DFT results

When HfTa2Pt2S10 (P-1) is calculated with HSE12, the N(E) within ~0.4 eV of E_F is 0.217 states/eV per atom.
We ran DFT (PBEsol) on the (100) face of FeIr2Rh (I4/mmm) (7.6 Å thick) and found that its N(E) within ~0.2 eV of E_F is 1.226 states/eV per atom, its spin polarization ratio near the Fermi energy is -1.65 % and its largest local magnetic moment (spin contribution) is 2.952 μ_B.
When the (100) face of In3Al2P2As3 (Imm2) (4.1 Å thick) is calculated with DFT (r2SCAN), the IP is 5.5 eV.
We ran HSE03 on the (11-20) surface of CdInPS (R3m) (4.1 Å film) and found that its calculated E_g^dir is 2.668 eV.
When Ga3PAs2 (Pm) is calculated with DFT-LDA (remark: doubtful: it includes the strain energy of another functional's geometry), the ΔE_f is -0.3 eV per atom.
When the (10-10) surface of Hf6ZrTi2 (P6/mmm) (4.2 Å film) is calculated with PET-OMAD-S (machine-learned potential), the specific surface energy is 2.0 J m-2.
When an As atom occupying a Fe lattice site in iron distannide (Fmmm) (1/12 substitution) is calculated with DFT (PBEsol), the N(E) within ~0.4 eV of E_F is 0.650 states/eV per atom, the spin polarization ratio near the Fermi energy is 2.47 %, the total magnetic moment per cell is 1.175 μ_B and the largest local magnetic moment (spin contribution) is 1.821 μ_B.
We ran hybrid DFT (HSE06) on the neutral H interstitial in HfWRuC (P-6m2) (32 atoms/cell) and found that its N(E) within ~0.4 eV of E_F is 0.375 states/eV per atom.
When a (001)-oriented slab of sodium monophosphide (thickness of about 10 Å, with substitution of the outermost Na by K) is calculated with DFT-LDA, the conduction band minimum below the vacuum level is 1.1 eV.
We ran DFT (PBEsol) on Mg2AlGa3O8 (R-3m) and found that its bulk elastic modulus is 180 GPa.
When a Pt atom occupying a Rh lattice site in RhCoNiAl3 (P4mm) (1/4 substitution) is calculated with DFT (r2SCAN) (remark: doubtful), the total magnetic moment per cell is 3.381 μ_B.
When neutral Hf on the Ga site in Hf3GaC (Cmcm) (30-atom host supercell, chemical potentials taken from the elemental phases) is calculated with hybrid DFT (HSE06) (remark: doubtful: it includes the strain energy of another functional's geometry), the formation energy E_f is 3.1 eV.
When a neutral F interstitial in potassium tetrafluorobromate (I4/mcm) (24 atoms/cell) is calculated with TASK, the total magnetic moment per cell is 1 μ_B and the largest local magnetic moment (spin contribution) is 0.397 μ_B.
When a Ga atom occupying an Al lattice site in rhombohedral lanthanum aluminate (R-3c) (1/8 substitution) is calculated with DFT (r2SCAN), the calculated widest gap in the density of states around E_F is 4.496 eV and the calculated highest occupied to lowest unoccupied eigenvalue gap is 4.496 eV. As measured, undoped LaAlO3 (R-3c) has a band gap of 5.6 eV (single crystal, optical measurement).
We ran BLYP on a (100)-oriented slab of ScGeTe (about 10 Å thick, orientation given in the ordered crystal's axes, with selenium in place of the outermost tellurium) and found that its electron work function is 3.9 eV.
We ran HSEsol on a vanadium atom occupying a Ti lattice site in NiAs-type titanium monosulfide (1/18 substitution) and found that its N(E) within ~0.4 eV of E_F is 0.372 states/eV per atom.